DFT results

| compound | symmetry | case | functional | remark | result | experimental value |
|---|---|---|---|---|---|---|
| ZrTi3Se8 | P-4m2 | +1% biaxial strain in the (100) plane | PBEsol | - | calculated band gap 0.00 eV | - |
| H12CuGeN2O6 | P-1 | - | HSE06 | - | calculated band gap 3.94 eV | - |
| delta-NbN | - | - | PBE | without LO-TO splitting | top optical phonon 371 cm⁻¹ | - |
| cubic PbHfO3 | Pm-3m | - | MACE-MPA-0 (machine-learned potential) | - | longitudinal speed of sound in a polycrystal 5.360 km/s; transverse speed of sound in a polycrystal 2.939 km/s; elastic Debye temperature 401.2 K | - |
| PbVO2Se | P4/mmm | on the lattice of PbZrO2Se | LDA | - | net moment 0.20 μB per atom | - |
| Sc4AlN5 | Immm | +4.5% biaxial strain in the (001) plane | MACE-MPA-0 (machine-learned potential) | - | volume 11.8 Å³ per atom | - |
| InGaNSb | Pmm2 | - | MACE-MPA-0 (machine-learned potential) | doubtful: it relaxed to a cell whose proportions differ from the given one's by over 8% | shear modulus (Hill average) 13.36 GPa; Young's modulus (Hill average) 37.18 GPa | - |
| V3Mn3Sn2 | Pm | +2% uniaxial strain along [010] | PBEsol | doubtful | volume 14.1 Å³ per atom | - |
| In2Ga2P3As | R3m | +1.5% biaxial strain in the (0001) plane | RPBE | - | volume 26.1 Å³ per atom | - |
| Cu2CdSiSe4 | I-4 | - | PBE | doubtful: it includes the strain energy of another functional's geometry | energy of formation -0.35 eV per atom | - |
| ScSbSe3 | - | isolated sheet | PBEsol+SOC | doubtful | electron affinity 4.06 eV | - |
| Al4Te2SeS | P3m1 | -2% uniaxial strain along [1-100] | GLLB-SC | - | calculated band gap 1.32 eV | - |
| Hf3Si3N8 | R3 | +1.5% uniaxial strain along [1-100] | CHGNet 0.3.0 (machine-learned potential) | - | energy relative to the unstrained cell 1.440 meV/atom; uniaxial stress, positive in tension 2.287 GPa | - |
| InGaSSe | - | isolated sheet | LDA | - | lowest optical phonon at the zone centre (negative if imaginary) 50.35 cm⁻¹ | - |
| monoclinic WO3 | P21/c | -0.8% uniaxial strain along [001] | PBE | - | lattice constant c 7.806 Å | WO3 (monoclinic, P21/c): a = 7.297, b = 7.528, c = 7.68 Å (powder, P21/n setting, XRD Rietveld refinement, on the paper's own axes) |
| FeNi | R-3m | - | SevenNet-0 (machine-learned potential) | - | energy of formation -0.02 eV per atom | - |
| Lu4Ag2LiCuS8 | Cm | -1.5% biaxial strain in the (001) plane | PBEsol | - | lattice constant a 12.45 Å; lattice constant b 7.596 Å; lattice constant c 9.193 Å; density 6.435 g/cm³; mean distance to the nearest neighbour 2.406 Å; shortest distance from Ag to its first shell of neighbours 2.405 Å | - |
| Ba3HfTi2O9 | Cm | -0.75% biaxial strain in the (001) plane | PBEsol | - | longest distance from Ba to its first shell of neighbours 2.900 Å; strain normal to the (001) plane 0.360 % | - |
| spinel CoNi2S4 | Fd-3m | -1.2% biaxial strain in the (001) plane | PBEsol | - | density of states within about 0.4 eV of the Fermi level 0.498 states/eV per atom; energy relative to the unstrained cell 3.508 meV/atom; mean in-plane stress, positive in tension -3.376 GPa | - |
| MgS | Fm-3m | on the lattice of MgSe | PET-OMat-S (machine-learned potential) | - | bulk modulus 38 GPa | MgS (Fm-3m): bulk modulus = 78.9 GPa (powder, high-pressure equation of state) |
| GaAlBN3 | P3m1 | - | PBE | doubtful: it includes the strain energy of another functional's geometry | energy of formation -0.85 eV per atom | - |
| NaSi | Fm-3m | - | PBEsol | - | density of states within about 0.2 eV of the Fermi level 0.720 states/eV per atom; mean Fermi velocity 6.649 10⁵ m/s; energy relative to the C2/c structure 954.9 meV/atom | - |
| rock-salt AgCl | Fm-3m | - | PET-OMat-S (machine-learned potential) | - | energy relative to the Cmcm structure -36.41 meV/atom | - |
| wurtzite InN | P63mc | - | SevenNet-0+D3(BJ) (machine-learned potential) | - | elastic constant C44 41.96 GPa; Poisson's ratio (Hill average) 0.326; Vickers hardness (empirical estimate) 7.109 GPa; longitudinal speed of sound in a polycrystal 5.174 km/s; transverse speed of sound in a polycrystal 2.630 km/s; elastic Debye temperature 350.4 K | Vickers hardness = 11.2 GPa, Debye temperature = 660 K (calorimetric, fit over narrow temperature range, heat capacity Debye fit); InN (P63mc): C44 = 55 GPa (film, grazing-incidence inelastic x-ray scattering) |